Computed values

Formula & Space group & Method & Result & experiment \\
\hline
manganese monoxide (MnO) & P63/m & r²SCAN+U & average volume per atom 16.0 A^3/atom & MnO (Fm-3m): volume 10.97 Å³/atom (diffraction) \\
nitrate of potash (KNO3) & Pmmn & PBE & computed Eg^dir 3.26 eV & - \\
Na2Li3AuS3 & Aem2 & DD-r²SCANH with spin-orbit coupling & energy by which the lowest direct gap exceeds the band gap with the DD-r2SCANH functional 0.02 eV & - \\
ordered In0.5Ga0.5Te & P63mc & r²SCAN & average volume per atom 34.6 A^3/atom & - \\
MnCl2 & P-1 & PBE & net magnetic moment μ 0.00 μB per atom & - \\
W5C4 & R-3m & r²SCAN & E_form -0.08 eV/atom & - \\
boron orthophosphate (BPO4) & P2/c & r²SCAN & density 3.00 g/cm³; energy relative to competing phases 28 meV per atom; atomization energy per atom 5.94 eV/atom & BPO4 (I-4): density 2.81 g/cm³ \\
MnSn2 & I4/mcm & r²SCAN & density 7.68 g/cm³; atomization energy per atom 3.23 eV/atom; total DOS at the Fermi energy 0.36 per eV per atom & - \\
BaMgSi2O6 & I4/m & r²SCAN & average volume per atom 14.1 A^3/atom & - \\
TaVW2B6 & I41md & r²SCAN & bulk modulus K 330 GPa & - \\
SbOF & Pnma & PBE & E_form -1.76 eV/atom & - \\
KLiSi2O5 & Cc & PBEsol & average volume per atom 13.4 A^3/atom & KLiSi2O5 (P21): volume 12.99 Å³/atom (150 K, diffraction) \\